Calculated properties

At the r²SCAN level, a neutral Tl-site vacancy (V_Tl) (site 2 of 3) in intermetallic Pd₁₃Tl₉ (P3̄m1) (44-atom supercell) shows a density of states N(E) averaged over approximately EF ± 0.4 eV of 0.376 states/eV per atom.
According to PET-OMAD-S (machine-learned potential), the copper indium aluminum telluride Cu₂InAlTe₄ (I4̄2m) has an E_f of -0.24 eV/atom.
At the OFR2 level, the (100) surface of Ti4CO5 (C2/m) (6.1 Å film) (remark: doubtful: it includes the strain energy of another functional's geometry) shows a surface formation energy of 0.83 J/m².
At the HSE06 level, a neutral Ge vacancy in Pd3Ge (I4/mcm) (32-atom cell, Ge-rich) (remark: doubtful: it includes the strain energy of another functional's geometry) shows an energy of formation of 3.22 eV.
At the r²SCAN level, the (112̄0) facet of manganese platinum germanide MnPtGe (P6̄m2) (10.6 Å thick) shows an electron work function of 4.63 eV.
According to HISS, intermetallic Ta₃IrRh₂ (P4/mmm) has a density of states N(E) averaged over approximately EF ± 0.2 eV of 0.625 states/eV per atom.
According to HSE06, the (110) facet of intermetallic Pd₅Ag₄Zn (P4/mmm) (4.0 Å thick) (remark: doubtful: it includes the strain energy of another functional's geometry) has a surface formation energy of 1.15 J/m².
At the HISS level, the (010) surface of Cd5SeTe4 (Imm2) (11.3 Å film) shows a theoretical smallest direct gap of 2.215 eV. Experiment gives bulk Cd5SeTe4 (alloy, F-43m) a band gap of 1.43 eV (photoluminescence).